B3PW91 predicts that SbTe (P-3m1) (remark: doubtful) has a calculated widest gap near the Fermi level of 0.352 eV and a calculated gap between filled and empty levels of 0.352 eV. HSE predicts that S-site Se (next to 5 Pb and 1 Sn) in lead tin sulfide Pb6SnS7 (No. 148) (14.3% Se) (remark: doubtful: the cells may differ in a second way, such as a distortion that only some of them made, so their differences needn't come from the stated change) has a calculated widest gap near the Fermi level of 0.744 eV and a calculated gap between filled and empty levels of 0.744 eV. r²SCAN predicts that a neutral In vacancy (site 2 of 3) in indium aluminum nitride InAlN2 (No. 8) (32-atom cell) has a calculated widest gap near the Fermi level of 0.691 eV and a calculated gap between filled and empty levels of 0.691 eV. Measurements on Al0.5In0.5N (alloy, wurtzite, P63mc) find an optical gap of 2.56 eV (film, sputtered on sapphire, degenerate n-type 10^20-10^21 cm-3, Burstein-Moss shifted). GGA-PBEsol gives a neutral Sn vacancy in cesium rubidium tin oxide CsRbSn2O3 (No. 166) (28-atom cell) a calculated widest gap near the Fermi level of 1.600 eV and a calculated gap between filled and empty levels of 0.000 eV. r²SCAN predicts that Si substituting for Ga in AlGaN2 (P3m1) (1 in 9) has a calculated widest gap near the Fermi level of 3.396 eV and a calculated gap between filled and empty levels of 0.000 eV. HSE gives Te-site As in Cu3VS3Te (No. 160) (1 in 4) a calculated widest gap near the Fermi level of 1.428 eV and a calculated gap between filled and empty levels of 0.000 eV. vdW-DF2 gives Sr2SnS3Se (No. 40) a calculated widest gap near the Fermi level of 2.097 eV and a calculated gap between filled and empty levels of 2.097 eV. r2SCAN+rVV10 gives a neutral At antisite on the Cl site in Cs2PbCl2At2 (No. 139) (35-atom cell) a calculated widest gap near the Fermi level of 2.551 eV and a calculated gap between filled and empty levels of 2.551 eV. B3PW91 predicts that Ga-site Al in indium gallium arsenide In2GaAs3 (No. 4) (1 in 4) has a calculated widest gap near the Fermi level of 0.994 eV and a calculated gap between filled and empty levels of 0.994 eV. DSH gives O-site As (site 1 of 4) in cadmium zinc oxide CdZn3O4 (No. 4) (1 in 16) (remark: doubtful) a calculated widest gap near the Fermi level of 1.433 eV. Measurements on CdZn3O4 (alloy, P63mc) find a band gap of 2.46 eV (film, near-band-edge luminescence). HSE predicts that Ca-site Na in calcium zirconium fluoride CaZrF6 (No. 67) (1 in 4) has a calculated widest gap near the Fermi level of 7.896 eV, a calculated gap between filled and empty levels of 0.000 eV, a net spin moment of the cell of 1 μB and a largest spin moment on one atom of 0.182 μB. HSE gives neutral H at an interstitial site in BaRhO6I (No. 149) (27-atom cell) (remark: doubtful) a calculated widest gap near the Fermi level of 1.478 eV. HSE gives Ba-site La in lithium barium phosphide LiBaP (No. 187) (1 in 8) (remark: doubtful: the moment doesn't fit the electron count, so bands are partly filled on this k-mesh) a calculated widest gap near the Fermi level of 1.075 eV, a calculated gap between filled and empty levels of 0.000 eV, a net spin moment of the cell of 0.750 μB and a largest spin moment on one atom of 0.098 μB. HSE gives B-site Zn (site 2 of 2) in GaBP2 (No. 156) (1 in 8) a calculated widest gap near the Fermi level of 0.958 eV and a calculated gap between filled and empty levels of 0.000 eV. HSE03 predicts that Cd3STe2 (No. 156) has a calculated widest gap near the Fermi level of 0.782 eV and a calculated gap between filled and empty levels of 0.782 eV. HSE predicts that S substituting for P in B2PAs (Cm) (under +1.2% of biaxial strain in the (10-10) plane ({211} on the underlying cubic axes), 1 in 9) has a calculated widest gap near the Fermi level of 1.419 eV and a calculated gap between filled and empty levels of 0.000 eV. r²SCAN gives Zn-site Ga (next to 3 S and 1 Se) in Zn3S2Se (No. 186) (1 in 24) a calculated widest gap near the Fermi level of 1.541 eV and a calculated gap between filled and empty levels of 0.000 eV. HSE06+D3(BJ) gives a neutral Te vacancy (site 3 of 9) in BiIn3Sb2Te9 (P1) (30-atom cell) a calculated widest gap near the Fermi level of 0.357 eV and a calculated gap between filled and empty levels of 0.000 eV. DD-RSH-CAM gives ZnSiO3 (No. 72) a calculated widest gap near the Fermi level of 8.315 eV and a calculated gap between filled and empty levels of 8.315 eV. r2SCANh predicts that O-site S in NaPdO6I (No. 149) (5.56% S) has a calculated widest gap near the Fermi level of 2.246 eV and a calculated gap between filled and empty levels of 2.246 eV. HSE gives a neutral O vacancy (site 1 of 7) in LiCrP2O7 (No. 4) (44-atom cell) a calculated widest gap near the Fermi level of 3.199 eV, a calculated gap between filled and empty levels of 3.199 eV, a net spin moment of the cell of 12 μB and a largest spin moment on one atom of 2.943 μB. HSE gives a neutral Sb vacancy in a sheet of SiSbSe3 (30-atom cell) a calculated widest gap near the Fermi level of 1.704 eV and a calculated gap between filled and empty levels of 0.000 eV. r²SCAN gives neutral H at an interstitial site in calcium chromium selenide CaCr2Se4 (No. 10) (28-atom cell) a calculated widest gap near the Fermi level of 0.806 eV and a calculated gap between filled and empty levels of 0.000 eV. HSE predicts that Cu-site Ni (site 2 of 2) in kesterite-type Cu2ZnGeS4 (12.5% Ni) has a calculated widest gap near the Fermi level of 1.858 eV, a calculated gap between filled and empty levels of 1.858 eV, a net spin moment of the cell of 1 μB and a largest spin moment on one atom of 0.936 μB. In the lab, undoped Cu2ZnGeS4 (I-4) shows a band gap of 2.25 eV (single crystal, spectroscopic ellipsometry at room temperature).